Simulation summary

Fe2SeTe (Pmmn), (100) surface, 3.9 Å film
functional: DFT-PBEsol
net spin moment: 0.53 μB/atom

ordered Sn₀.₂₅Ge₀.₇₅Se₂ (No. 81), Ge-site Si (SiGe) (site 1 of 2), 1/6 substitution
functional: HSEsol
computed largest energy gap near the Fermi level: 2.227 eV
computed HOMO-LUMO energy gap ΔEHL: 2.227 eV

chromium(III) fluoride (No. 167), F-site O (OF), 1/24 substitution
functional: vdW-DF2
remark: doubtful: it includes the strain energy of another functional's geometry
substitution energy E_sub: 1.74 eV

trigonal selenium (No. 154), neutral vacancy (VSe), periodic cell with 27 atoms
functional: PBE+D4
computed largest energy gap near the Fermi level: 0.234 eV
computed HOMO-LUMO energy gap ΔEHL: 0.000 eV
experiment: undoped Se (hexagonal selenium, P3121): band gap = 1.8 eV (quoted experimental value)

Pb4Si5Ge3 (P3m1)
functional: DFT-PBEsol
remark: doubtful: it includes the strain energy of another functional's geometry
enthalpy of mixing ΔH_mix from the P-6m2 end members PbGe₂ and PbSi₂: 16.82 meV per atom

Ba2N (R-3m)
functional: PET-OMAD-S (machine-learned potential)
E_form: -0.50 eV atom⁻¹

ordered Mg₀.₂₅Cd₀.₇₅O (No. 8), (010) face, 8.9 Å thick
functional: DFT-HSE06
computed min. direct gap: 2.226 eV

ZrSiC₂ (No. 186)
functional: DFT-PBE
E_form: -0.01 eV atom⁻¹

TiSi₂C₃ (No. 156), Ti-site Zr (ZrTi) (site 1 of 2), 1/8 substitution
functional: DFT-PBEsol
cell length a: 3.154 Å
lattice constant c: 15.72 Å
mean dopant-site bond length (CN = 4): 2.104 Å
volume change per atom: 1.102 %

iron monoboride (No. 63), (001) face, 5.9 Å thick
functional: DFT-PBE
vacuum work function: 4.96 eV
experiment: FeB (Pnma): work function = 3.6 eV

MoSn₂ (No. 180), (0001) face, 7.4 Å thick
functional: DFT-PBE
remark: doubtful: it includes the strain energy of another functional's geometry
E_surf: 0.97 J m⁻²

cubic perovskite CaNiH₃, Ca-site Sr (SrCa), 1/8 substitution
functional: SevenNet-0 (machine-learned potential)
substitution energy E_sub: 0.53 eV

CdMnTe₂ (No. 156), (11-20) face, 4.5 Å thick
functional: DFT-PBEsol
remark: not the ground state
mean nearest-neighbour distance: 2.672 Å
slab thickness between the outermost nuclei: 2.848 Å
shortest interatomic distance d_min: 2.647 Å

CuZnSe2 (R3m), (11-20) surface, 5.8 Å film
functional: DFT-PBEsol
vacuum work function: 5.66 eV

MnSiSb₂ (No. 156), (11-20) face, 6.0 Å thick
functional: DFT (LDA)
D(E) averaged from about 0.2 eV below to about 0.2 eV above EF: 0.422 states/eV per atom
DOS spin polarization near EF: 37.46 %
maximum site-projected spin moment: 4.214 μ_B

MgZnSSe (R3m), (11-20) surface, 6.0 Å film
functional: HSE06@PBE
IP: 6.66 eV

MoAlB MAB phase (Cmcm), neutral Mo-on-Al antisite, 30-atom cell
functional: DFT-r2SCAN
largest host-atom relaxation distance: 0.059 Å

Hf₂TiC₃ (No. 164), neutral N in an interstitial position (Nᵢ), 24-atom cell, chemical potentials of the pure elements
functional: DFT-PBEsol
E_f: 3.12 eV

TaPbSe₂ (No. 187)
functional: MS2
remark: doubtful
D(E) averaged from about 0.4 eV below to about 0.4 eV above EF: 0.322 states/eV per atom

HfTa2C3 (P-3m1), neutral Ta vacancy, 24-atom cell, from the pure elements
functional: DFT (LDA)
remark: doubtful: it includes the strain energy of another functional's geometry
E_f: 6.27 eV

W₂MoS₃Se₃, freestanding sheet
functional: DFT-PBE
computed largest energy gap near the Fermi level: 1.740 eV
computed HOMO-LUMO energy gap ΔEHL: 1.740 eV

monoclinic sodium hydroxide, (010) face, 5.1 Å thick
functional: DFT-r2SCAN
E_surf: 0.58 J m⁻²

tantalum pentoxide (No. 65), (100) face, 7.7 Å thick
functional: PW91
CBM depth below vacuum: 4.22 eV
experiment: Ta2O5 (phase not stated): electron affinity = 3.3 eV

InGa2Al2As5 (R3m), Sn substituting for Ga (site 1 of 2), 25% Sn
functional: DFT-PBEsol
remark: doubtful
total spin magnetic moment of the cell: 0.362 μ_B
maximum site-projected spin moment: 0.052 μ_B